Simulation summary

compound & symmetry & system & method & computed band gap [eV] & lab value \\
\hline
hexagonal Y₂O₃ & P3̄m1 & (112̄0) facet, 7.3 Å slab & HSE06@PBE & 4.22 & bulk Y2O3 (cubic, Ia-3): band gap 5.6 eV \\
Hf1 Si1 Ta1 & Amm2 & (0 1 0) facet, 5.3 Å slab & PBEsol & 0.00 & - \\
BeSnP2 & I-42d & - & PBEsol & 0.79 & - \\
PtPdGeSi & Pmn21 & (100) surface, 5.4 Å film & PBE & 0.00 & - \\
Bi1 Sb1 Te3 & Cm & - & PBE0 & 0.96 & - \\
Ce1 O2 S2 Zr1 & R3m & two-dimensional crystal, thickness 1 layer & HSE06 & 2.08 & - \\
Hg3 Mg1 Te5 Zn1 & Imm2 & (1 0 0) facet, 9.1 Å slab & HSE06 & 1.72 & - \\
Ga1 In3 Se2 Te2 & Cm & two-dimensional crystal, thickness 1 layer & HSE06 & 1.99 & - \\
Ga1 In1 Se4 Tl2 & P2/m & (1 1 0) facet, 17.0 Å slab & PBE & 0.27 & - \\
spinel CuCrTiS₄ & Imma & - & BLYP & 0.00 & - \\
Pt3 S1 Se5 & Cm & two-dimensional crystal, 2-layer & LDA & 0.26 & - \\
Hf1 O4 W1 & Pmmm & (0 1 0) facet, 10.3 Å slab & optB86b-vdW & 0.00 & - \\
CsI3 & Pnma & (001) surface, 5.2 Å film & HSE06@PBE & 2.99 & bulk CsI3 (Pnma): band gap 1.79 eV (single crystal) \\
Hf1 Pt1 Se6 Ta1 & Cm & two-dimensional crystal, 2-layer & LDA & 0.00 & - \\
Co2 Fe1 N1 V1 & Pmmm & - & PBEsol & 0.00 & - \\
Al3 In1 & Cmmm & - & PBE+D3(BJ) & 0.00 & - \\